[DFT-r2SCAN] CuMn₂Te₂ [P4mm]: ρ = 6.39 g/cm³, E_compound − E_competing phases = 221 meV per atom, E_coh = 3.24 eV per atom, N(E_F) = 0.28 per eV per atom
[r2SCAN+rVV10] In₂WO₅(O₂) [Pna2₁], non-spin-polarized: cell volume per atom = 12 A^3/atom
[DFT-r2SCAN] Tm₃B₄₉C₇ [P1], (011) surface plane (remark: may be polar): surface energy per unit area = 2.8 J m⁻²
[r2SCAN with spin-orbit coupling in second variation] Mn₁₃Ir₇ [P4/m]: r2SCAN orbital moment on the atom with the largest magnetic moment = 0.032 Bohr magnetons
[r2SCAN+rVV10] NaLiHgGe [P2₁/m], (010) surface plane: surface energy per unit area = 0.5 J m⁻²
[DFT-r2SCAN] MgZn3O4 [I-42m]: magnetic moment = 0.0 Bohr magnetons per atom
[r2SCAN+U] sodium cuprate(III) [C2/m]: cell volume per atom = 11 A^3/atom [experimental value: volume = 11.44 Å³/atom (diffraction)]
[r2SCAN+U] BaMnCrO6 [P-3m1]: ρ = 4.12 g/cm³, E_compound − E_competing phases = 114 meV per atom, N(E_F) = 0.16 per eV per atom
[DFT-r2SCAN] Sr4O2(SO4)S [P1]: ρ = 4.04 g/cm³, E_compound − E_competing phases = 79 meV per atom, E_coh = 5.05 eV per atom
[DFT-r2SCAN] ScZn2 [P63/mmc], (10-10) surface: surface energy per unit area = 1.4 J m⁻²
[DFT-r2SCAN] TiFe₂Ni₄Zn₂Al₃ [P3̄m1] (remark: the magnetic order is undecided): site magnetic moment (max.) = 1.88 Bohr magnetons, saturation magnetisation μ_0M_s = 0.30 T, absolute value of the spin polarization at E_F = 20 %, min(E_non-FM) − E_FM = 34 meV per magnetic atom
[DFT-r2SCAN] TaSiO4 [P321]: magnetic moment = 0.0 Bohr magnetons per atom
[DFT-r2SCAN] FeAuSi₂ [P2₁] (remark: the magnetic order is undecided): site magnetic moment (max.) = 1.18 Bohr magnetons, saturation magnetisation μ_0M_s = 0.00 T, absolute value of the spin polarization at E_F = 0.00 %, min(E_non-FM) − E_FM = -1 meV per magnetic atom
[DFT-r2SCAN] Fe3Ni [P63/mmc], (10-13) surface: work function φ = 4.5 eV
[DFT-r2SCAN] BaTiSnO5 [R3m], no spin: formation enthalpy = -2.8 eV per atom
[DFT-r2SCAN] LiAlB₄C₄ [Cmce]: formation enthalpy = -0.2 eV per atom
[r2SCAN+U] FeSc₄Br₄F [P4₂/nnm]: magnetic moment = 0.0 Bohr magnetons per atom
[DFT-r2SCAN] titanium phosphide [F4̄3m]: cell volume per atom = 21 A^3/atom
[r2SCAN+rVV10] NiSnSb2S6 [Pmn21]: ρ = 4.71 g/cm³, E_compound − E_competing phases = 18 meV per atom, E_coh = 3.64 eV per atom
[DFT-r2SCAN] Zn₂Ru₂O₅ [P1]: cell volume per atom = 11 A^3/atom
[DFT-r2SCAN] ZnInHfN₃ [Pm]: formation enthalpy = -0.8 eV per atom
[DFT-r2SCAN] Cu₂ZrO₅ [C2/m]: magnetic moment = 0.0 Bohr magnetons per atom
[DFT-PBEsol] Ti₃CrGe₈ [C222] (remark: the magnetic order is undecided): site magnetic moment (max.) = 1.17 Bohr magnetons, saturation magnetisation μ_0M_s = 0.07 T, absolute value of the spin polarization at E_F = 37 %, min(E_non-FM) − E_FM = 2 meV per magnetic atom
[r2SCAN+rVV10] AuSiNS [Pca2₁]: cell volume per atom = 15 A^3/atom
[DFT-r2SCAN] Gd₃Ni₂Pb [Pnma]: formation enthalpy = -0.3 eV per atom
[r2SCANh] Na₂HfS₃ [C2/m]: cell volume per atom = 21 A^3/atom
[r2SCAN+rVV10] ZnAu₃GaSe₄ [P2]: ρ = 7.98 g/cm³, E_compound − E_competing phases = 159 meV per atom, E_coh = 3.25 eV per atom
[r2SCAN+rVV10] GaGeSb [P3̄m1]: cell volume per atom = 27 A^3/atom
[DFT-r2SCAN] AlHf₂O₃ [P1̄]: formation enthalpy = -2.9 eV per atom
[DFT-r2SCAN] NbMoO₂ [Pm]: cell volume per atom = 13 A^3/atom
[DFT-r2SCAN] Ru3Au5 [Pmmn]: ρ = 16.66 g/cm³, E_compound − E_competing phases = 47 meV per atom, E_coh = 4.45 eV per atom, N(E_F) = 0.53 per eV per atom
[DFT-r2SCAN] Sr₁₅Ti₆Tc₄O₃₅ [Immm]: site magnetic moment (max.) = 1.45 Bohr magnetons, saturation magnetisation μ_0M_s = 0.00 T, min(E_non-FM) − E_FM = -348 meV per magnetic atom